Computed values

When CrS$_{2}$ (space group P-3m1) is calculated with DFT-LDA, the net moment is 0.68 μB per atom.
When SrPbBi$_{4}$O$_{8}$ (space group Cm) is calculated with DFT (r2SCAN) (remark: doubtful), the hole mass (harmonic mean over directions) is 2.356 m_e.
We ran SevenNet-l3i5 (machine-learned potential) on Nb$_{2}$Ti$_{3}$Cu$_{4}$ (space group P-3m1) (remark: without LO-TO splitting) and found that its top optical phonon is 211 cm⁻¹.
When HfZr3Mo2Si4 (space group Amm2) (-2% biaxial strain in the (001) plane) is calculated with DFT (PBEsol) (remark: doubtful: the average over energy may be far from the value at the Fermi level itself, and can even change the other way), the density of states within about 0.2 eV of the Fermi level is 0.335 states/eV per atom.
We ran hybrid DFT (HSE06) on MoPd$_{3}$ (space group Pm-3m) and found that its density of states within about 0.4 eV of the Fermi level is 0.509 states/eV per atom and its largest spin moment on one atom is 2.206 μB.
When Sc5Bi (space group Cmmm) is calculated with DFT (r2SCAN), the energy of formation is -0.26 eV per atom.
When V$_{2}$Ta$_{4}$C$_{3}$N$_{3}$ (space group P3m1) is calculated with PET-OMat-S (machine-learned potential), the elastic constant C44 is 135.4 GPa, the Poisson's ratio (Hill average) is 0.264, the longitudinal speed of sound in a polycrystal is 6.792 km/s, the transverse speed of sound in a polycrystal is 3.846 km/s and the elastic Debye temperature is 581.6 K.
We ran hybrid DFT (HSE06) on Cs$_{4}$CdIn$_{2}$Cl$_{12}$ (space group R-3m) and found that its mean electron mass is 0.37 electron masses.
We ran DFT-LDA on TiCuAg$_{3}$Al (space group Amm2) and found that its calculated band gap is 0.00 eV.
We ran DFT (PBEsol) on BaNiO3 (space group P63mc) (-1% biaxial strain in the (10-10) plane) and found that its volume is 12.8 Å³ per atom. When unstrained BaNiO3 (P63mc) is measured, the volume is 13.20 Å³/atom (diffraction).
When Ga$_{2}$PN (space group Amm2) is calculated with hybrid DFT (HSE06), the calculated band gap is 0.83 eV.
We ran hybrid DFT (HSE06) on wurtzstannite Cu₂ZnGeS₄ (uniaxial strain ε = -1.6% along [010]) and found that its calculated band gap is 1.85 eV. Measurements on unstrained Cu2ZnGeS4 (orthorhombic, Pmn21) find a band gap of 2.0 eV.
We ran hybrid DFT (HSE06) on Cu2SiTe3 (space group Cc) and found that its calculated smallest direct gap is 1.063 eV.
When CuHgAlSe$_{3}$ (space group Cm) is calculated with hybrid DFT (HSE06), the calculated smallest direct gap is 0.932 eV.
We ran r2SCAN-L on ordered Nb$_{0.375}$Ta$_{0.625}$ (space group P4/mmm) and found that its refractive index at 589 nm is 2.682, its refractive index at 193 nm is 0.986 and its extinction coefficient at 193 nm is 2.908.
When TiMoRu$_{2}$ (space group P4/mmm) is calculated with DFT (r2SCAN) (remark: doubtful: the average over energy may be far from the value at the Fermi level itself, and can even change the other way), the density of states within about 0.2 eV of the Fermi level is 0.702 states/eV per atom.
When Ti$_{3}$NbAlCo (space group Amm2) is calculated with PET-OMat-S (machine-learned potential), the shear modulus (Hill average) is 36.43 GPa, the Young's modulus (Hill average) is 99.49 GPa, the Poisson's ratio (Hill average) is 0.365, the longitudinal speed of sound in a polycrystal is 5.494 km/s, the transverse speed of sound in a polycrystal is 2.530 km/s and the elastic Debye temperature is 339.1 K.
We ran DFT (PBEsol) on Sr$_{3}$NiN$_{2}$O (space group P4/mmm) (biaxially strained by +0.75% in the (001) plane) (remark: doubtful: the gap is so narrow that the bands may be inverted) and found that its mean electron mass is 2.84 electron masses.
When CaOF (space group C2/m) is calculated with HSEsol+SOC, the elastic Debye temperature is 541.1 K.
We ran DFT (r2SCAN) on InGa$_{6}$N$_{4}$As$_{3}$ (space group R3m) (biaxially strained by -1% in the (0001) plane) and found that its strain normal to the (0001) plane is 0.538 %.
We ran GW (G0W0 from r2SCAN) on CH$_{4}$N$_{2}$Se (space group P4/nmm) (1 GPa) and found that its calculated band gap is 6.41 eV.
When In$_{3}$Al$_{4}$AsP$_{6}$ (space group R3m) is calculated with DFT (r2SCAN), the hole mass (harmonic mean over directions) is 0.276 m_e.
When Mn$_{5}$Co$_{6}$Ga (space group Cmmm) is calculated with hybrid DFT (HSE06) (remark: doubtful: the cell isn't fully relaxed), the energy of formation is -0.09 eV per atom.
We ran DFT (PBEsol) on Y$_{5}$AgIn$_{4}$ (space group P4/mmm) and found that its energy of formation is -0.53 eV per atom.
When Ca2Ti2As2OCl2 (space group I4/mmm) is calculated with DFT (r2SCAN), the calculated band gap is 0.00 eV.
When CdCrF$_{6}$ (space group R-3) is calculated with r2SCAN-L, the net moment is 0.25 μB per atom.
When In$_{6}$GaP$_{7}$ (space group R3) is calculated with evGW0@r2SCAN, the calculated band gap is 1.53 eV.
We ran MACE-MPA-0 (machine-learned potential) on YIrGe$_{2}$ (space group Cmcm) (remark: without LO-TO splitting) and found that its top optical phonon is 249 cm⁻¹.
We ran DFT (r2SCAN) on BaSrPCl (space group R3m) and found that its energy of formation is -1.94 eV per atom.
When In$_{5}$BAs$_{4}$Sb$_{2}$ (space group P3m1) is calculated with PET-OMAD-S (machine-learned potential), the elastic constant C44 is 19.07 GPa, the Poisson's ratio (Hill average) is 0.352, the Vickers hardness (empirical estimate) is 2.582 GPa, the longitudinal speed of sound in a polycrystal is 3.650 km/s, the transverse speed of sound in a polycrystal is 1.746 km/s and the elastic Debye temperature is 192.9 K.
We ran HSE06+D3(BJ) on a nanosheet of ordered GaTe$_{0.25}$Se$_{0.25}$S$_{0.5}$ (uniaxially strained by +1.5% along a shortest lattice vector) and found that its calculated smallest direct gap is 2.451 eV.
When Zr5Se8Te2 (space group P3m1) (-3% biaxial strain in the (0001) plane) is calculated with r2SCAN+rVV10, the strain normal to the (0001) plane is 1.544 %.